According to PBEsol, RuAl2 (space group I4/mmm) has a lattice parameter a of 3.121 angstrom, a cell length c of 8.426 angstrom, a mass density of 6.272 g cm⁻³ and an avg. NN distance r$_{NN}$ of 2.582 angstrom. Experimentally, RuAl2 (Fddd) has a density of 6.206 g/cm³ (X-ray). According to MACE-MPA-0 (machine-learned potential), LiNbO3-type SnZnO$_3$ (space group R3c, No. 161) (under uniaxial strain of -2% in the [11$\bar{2}$0] direction) has a V/N of 11.6 Å^3/atom. At the SevenNet-l3i5 (machine-learned potential) level, ScGa2AlN4 (space group Pm) (+2% uniaxial strain along [010], other dimensions held) shows a total energy per atom referenced to zero strain of 4.155 meV atom⁻¹ and a uniaxial normal stress (compression negative) of 5.390 GPa. At the PBE level, rock-salt MgS (at 2.5 GPa) shows a low-frequency dielectric constant of 14.3. Experimentally, MgS (rock salt, Fm-3m) at ambient pressure has a static permittivity of 11. According to PET-OMat-S (machine-learned potential), tetragonal Co$_2$Mn$_2$N (space group P4/mmm, No. 123) has an elastic constant C$_{44}$ of 56.67 GPa, a VRH Poisson's ratio of 0.293, a longitudinal sound velocity v$_l$ (polycrystalline) of 5.600 km s⁻¹, an isotropic aggregate V$_S$ of 3.031 km s⁻¹ and an elastic-constant Debye temperature T$_D$ of 457.6 K. According to revPBE+D3, MgZnO2 (space group Pmn21) (-3% uniaxial strain along [010]) (remark: without LO-TO splitting) has a maximum zone-center phonon frequency (no LO-TO splitting) of 548 cm-1. At the HSE06@PBE level, an isolated sheet of BiSbS$_3$ shows a CBM depth below vacuum of 5.11 eV. At the SCAN level, anti-Ruddlesden-Popper Sr4Sb2O (space group I4/mmm) shows a lowest ω$_{opt}$(Γ) (< 0 if imaginary) of 19.55 cm-1. According to r2SCAN, ceria (CeO2) (space group Fm-3m) (+4.5% uniaxial strain along [111], other dimensions held) has a calculated minimum direct band gap of 2.098 eV. Experiment gives unstrained CeO2 (cubic fluorite, Fm-3m) a smallest direct gap of 3.27 eV (powder, UV-vis absorption). According to PBEsol, Pd has a bulk modulus K of 206 GPa. Experimentally, Pd (Fm-3m) has a bulk modulus of 187 GPa (fcc). At the PBE level, cubic TaN shows a density of states N(E) averaged over approximately E$_F$ ± 0.2 eV of 0.425 states/eV per atom. At the PBE level, cubic NbHf$_3$N$_4$ (space group Pm$\bar{3}$m, No. 221) shows a V/N of 11.4 Å^3/atom. At the SevenNet-l3i5 (machine-learned potential) level, rhombohedral AlSc$_3$O$_6$ (space group R3, No. 146) shows a G$_H$ of 83.72 GPa, a Young's modulus E in the Hill approximation of 217.0 GPa, an elastic constant C$_{11}$ of 318.6 GPa, an elastic constant C$_{12}$ of 151.6 GPa, an elastic constant C$_{13}$ of 107.8 GPa and an elastic constant C$_{33}$ of 249.8 GPa. At the PBEsol level, tetragonal AgTi$_2$ (space group I4/mmm, No. 139) shows a product of resistivity and electron mean free path in the ab plane of 14.64 10⁻¹⁶ Ω m² and a ρ$_0$ × λ (∥ c) of 10.10 10⁻¹⁶ Ω m². At the r2SCAN level, monoclinic Nb$_2$AlLuO$_8$ (space group Cm, No. 8) shows a calculated bandgap energy of 3.58 eV. At the SevenNet-l3i5 (machine-learned potential) level, hexagonal BiNi$_3$Mn$_3$P$_2$ (space group P$\bar{6}$, No. 174) shows a lowest ω$_{opt}$(Γ) (< 0 if imaginary) of 63.51 cm-1. At the PET-OMat-S (machine-learned potential) level, monoclinic Co$_4$V$_3$TiSi$_4$ (space group Pm, No. 6) (under uniaxial strain of +0.8% in the [100] direction) shows a total energy per atom referenced to zero strain of 0.516 meV atom⁻¹ and a uniaxial normal stress (compression negative) of 1.674 GPa. According to HSE06@PBE, tetragonal MoZnCa$_2$O$_6$ (space group I4/m, No. 87) (in the unit cell of Sr$_2$ZnMoO$_6$) has a calculated minimum direct band gap of 4.161 eV. According to PET-MAD-S 1.6 (machine-learned potential), orthorhombic Al$_3$Y$_2$N$_5$ (space group Immm, No. 71) has a V/N of 11.1 Å^3/atom. At the MACE-MPA-0 (machine-learned potential) level, trigonal HgMg$_2$O$_3$ (space group P$\bar{3}$m1, No. 164) shows an E$_{form}$ of -1.90 eV atom⁻¹. At the HSE06@PBE level, hexagonal ZnS (initial structure: wurtzite) shows a calculated bandgap energy of 3.38 eV. When ZnS (P63mc) is measured, the band gap is 3.91 eV (2H, 2 K, gap at Gamma). At the r2SCAN level, monoclinic Ni$_8$GeSi$_7$ (space group Pm, No. 6) (under uniaxial strain of +3% in the [100] direction) (remark: doubtful) shows a total energy per atom referenced to zero strain of 5.225 meV atom⁻¹. At the PET-OMat-S (machine-learned potential) level, chalcopyrite InCuSe$_2$ ((100)-plane biaxial strain: +0.8%) shows a V/N of 25.5 Å^3/atom. Measurements on unstrained InCuSe2 (I-42d) find a volume of 24.30 Å³/atom (293 K, diffraction). At the PBE level, tetragonal NiCoPt$_2$ (space group I$\bar{4}$m2, No. 119) shows a magnetization M of 0.80 μ_B/atom.